{"formula": "LaIrGe3", "sg": "I4mm", "xc": "HSE06", "calculated band gap [eV]": 0.00, "lab value": "band gap = 0 eV (a metal, no gap)"}
{"formula": "Mg3Y", "sg": "Pm-3m, #221", "xc": "PET-OMAD-S (machine-learned potential)", "lowest optical phonon at the zone centre (negative if imaginary) [cm⁻¹]": 139.9}
{"formula": "Ba2TaSnO6", "sg": "P4/mmm", "case": "at 4 GPa", "xc": "r²SCAN", "density of states within about 0.2 eV of the Fermi level [states/eV per atom]": 0.156}
{"formula": "LaRh2B2O", "sg": "I4/mmm, #139", "case": "[110], [001] shear strain component = +3%", "xc": "PBEsol+DMFT", "calculated band gap [eV]": 0.00}